At the RPBE level, the scandium fluoride ScF3 [Pm-3m] shows a static dielectric constant of 9.7.
According to HSE06+D3, tetragonal BaO2 has a static dielectric constant of 13.6. When it is measured, the static permittivity is 10.7 (298 K, at 2 MHz).
According to revPBE, thortveitite-type Mn2P2O7 has a static dielectric constant of 16.3. Experiment gives it a static permittivity of 7.34 (powder, microwave dielectric measurement).
According to revPBE+D3, the potassium molybdenum oxide K2Mo2O7 [P-1] has a static dielectric constant of 10.5. Experimentally, it has a static permittivity of 9.8 (ceramic, microwave, cold sintered, 94.1% dense).
According to r2SCANh, NbSbO4 [Pna21] has a static dielectric constant of 61.7.
According to r2SCAN+D4, rock-salt NaCl [Fm-3m] has a static dielectric constant of 5.4. In experiments on it, the static permittivity is 5.62 (static).
At the PBE0 level, Ba2TbNbO6 [I4/m] shows a static dielectric constant of 45.2. In the lab, Ba(Tb0.5Nb0.5)O3 (alloy) shows a static permittivity of 39 (ceramic, microwave frequency).
At the revPBE level, cubic perovskite SnBaO3 shows a static dielectric constant of 26.5. When it is measured, the static permittivity is 20 (perovskite, ceramic).
At the LDA level, rock-salt MgS [Fm-3m] shows a static dielectric constant of 14.3. Experimentally, it has a static permittivity of 11 (rock salt).
At the PBE+D3 level, LaPO4 [P21/c] shows a static dielectric constant of 12.9. Experiment gives LaPO4 (P21/c) a static permittivity of 10.4 (polycrystal, microwave resonance).
At the revPBE level, gamma-AgI shows a static dielectric constant of 8.0. As measured, it has a static permittivity of 10 (sphalerite).
According to r2SCAN0, KTP-type TlTiO5P has a static dielectric constant of 22.2.
At the RPBE level, ZnBa2Si2O7 [C2/c] shows a static dielectric constant of 11.5. In experiments on it, the static permittivity is 7 (polycrystal, microwave measurement).
At the LDA level, Mg3(BO3)2 [Pnnm] shows a static dielectric constant of 7.2. When it is measured, the static permittivity is 7.2 (ceramic, at 16 GHz).
At the PBE level, Ca4GdO10B3 [Cm] shows a static dielectric constant of 12.0. Experiment gives Ca4GdO10B3 (Cm) a static permittivity of 9.4 (along a, capacitance at 100 kHz).
According to revPBE, pyrite FeS2 [Pa-3] has a static dielectric constant of 26.9. In the lab, it shows a static permittivity of 26.31 (infrared reflectivity oscillator fit).